First-principles data

Compound; Symmetry; Case; Functional; Result; lab value
half-Heusler ZrNiSn; -; -; r2SCANh; "theoretical Eg (direct) 1.52 eV; bandgap calculated with spin–orbit coupling (SOC) 0.88 eV; D_calc 7.87 g/cm³; decomposition energy ΔEd (compound minus competing phases) -221 meV/atom"; smallest direct gap = 1.0 eV (half-Heusler, single crystal, optical reflectivity with Kramers-Kronig analysis), band gap = 0.46 eV (activation of high-temperature resistivity), density = 7.81 g/cm³ (MgAgAs type, X-ray density, X-ray powder diffraction)
hexagonal ScFeGe; P6̄2m, hexagonal; -; DFT (r2SCAN); mean E_vac for a set of vacancies 1.83 eV; -
Cd2Zn2TeSe3; C2; K on Zn's site; r2SCAN+rVV10, against HSE06's band edges; "acceptor level above the VBM 0.66 eV; depth of the deepest CTL from the closest band edge 0.66 eV; defect PL peak position 0.70 eV; classical capture barrier 0.29 eV"; -
hexagonal VW₇Se₁₆; P6̄m2, hexagonal; -; r2SCAN+rVV10; formation energy from the elements -0.6 eV atom⁻¹; -
cubic La₃Al; Pm3̄m, cubic; (111) surface plane; DFT (r2SCAN); electron work function 3.0 eV; -
hexagonal Ta₂Cr₃Si; P6₃/mmc, hexagonal; (101̄0) surface plane, no spin; DFT (r2SCAN); surface formation energy 3.3 J m⁻²; -
ilmenite-type CaSnO₃; -; (0001) surface plane; DD-RSH-CAM, as a correction to r2SCAN; "EA (DD-RSH-CAM) -0.26 eV; ionisation energy of the most stable surface (DD-RSH-CAM) 6.13 eV"; CaSnO3 (Pnma): ionisation energy = 8.207 eV (film, 17 nm, in situ UPS)
monoclinic Sc₄Rh₂In₅; P2/m, monoclinic; (101̄) surface plane; DFT (r2SCAN); surface formation energy 1.0 J m⁻²; -